{"formula": "ZrSn3S8", "sg": "R-3m", "xc": "sX-LDA", "calculated lowest direct bandgap [eV]": 0.960}
{"formula": "delafossite YCuO2", "sg": "R-3m", "case": "+2% uniaxial strain along [11-20]", "xc": "hybrid DFT (HSE06)", "calculated lowest direct bandgap [eV]": 3.987}
{"formula": "monoclinic Zn₃AsCl₂I", "sg": "Pm", "case": "at the lattice parameters of Zn₃PCl₂I", "xc": "hybrid DFT (HSE06)", "calculated lowest direct bandgap [eV]": 2.213}
{"formula": "rhombohedral CaSnTe₂", "sg": "R3̄m", "xc": "hybrid DFT (HSE06)", "calculated lowest direct bandgap [eV]": 1.541}
{"formula": "tetragonal TiSiC₂", "sg": "P4̄m2", "case": "uniaxial [100] strain of +1.6%", "xc": "DFT (r2SCAN)", "calculated lowest direct bandgap [eV]": 0.898}
{"formula": "monoclinic Sn₂PtS₃Se₃", "sg": "Cm", "case": "biaxially strained by +2% in the (001) plane", "xc": "optB88-vdW", "calculated lowest direct bandgap [eV]": 1.131}
{"formula": "AgCa2Br5", "sg": "C2/c", "xc": "M06-SX", "calculated lowest direct bandgap [eV]": 3.829}
{"formula": "trigonal ordered Zn₀.₅Hg₀.₅S₀.₂₅Se₀.₇₅", "sg": "P3m1", "xc": "HISS+SOC", "calculated lowest direct bandgap [eV]": 1.083, "harmonic average of the effective mass of holes over crystal directions [m_e]": 0.273}
{"formula": "Ga3Al2N5", "sg": "R3m", "experiment": "Al0.4Ga0.6N (alloy, wurtzite, P63mc): band gap 4.22 eV (film, 295 K, optical transmission)", "xc": "hybrid DFT (HSE06)", "calculated lowest direct bandgap [eV]": 3.773}
{"formula": "R-Nb₂O₅", "case": "uniaxial [001] strain of -1%", "experiment": "unstrained Nb2O5 (orthorhombic, Pbam): band gap 3.5 eV", "xc": "HISS", "calculated lowest direct bandgap [eV]": 5.272, "strain energy [meV per atom]": 1.102, "σ (uniaxial, tension positive) [GPa]": -2.671}
{"formula": "monoclinic Mg₂Hg₄Se₅S", "sg": "Cm", "case": "biaxially strained by +1.5% in the (100) plane", "xc": "ωB97X", "calculated lowest direct bandgap [eV]": 5.228}
{"formula": "SnSi3", "sg": "Cm", "xc": "r2SCAN-L", "calculated lowest direct bandgap [eV]": 0.746}